manganese monosilicide (space group Pm-3m, no. 221) by DFT-PBEsol => atomic volume 10.6 Å^3/atom; vs experiment: MnSi (P213): volume 11.82 Å³/atom (diffraction)
ordered Mo1.5W0.5TiC3 (space group P-3m1, no. 164) by DFT-PBEsol => atomic volume 10.1 Å^3/atom
SrPbLa2CoTe2O12 (space group R3, no. 146) by DFT-HSE06 => ρ 7.115 g cm⁻³, mean nearest-neighbour distance 2.053 Å, a-axis length 5.670 Å, c-axis length 27.13 Å, average Pb-site bond length (12 nearest neighbors) 2.963 Å
CsNaVF2Br4 (space group I-4m2, no. 119) by DFT-HSE06 => ρ 3.418 g cm⁻³, mean nearest-neighbour distance 2.503 Å, a-axis length 7.641 Å, c-axis length 9.394 Å, average Na-site bond length (12 nearest neighbors) 3.678 Å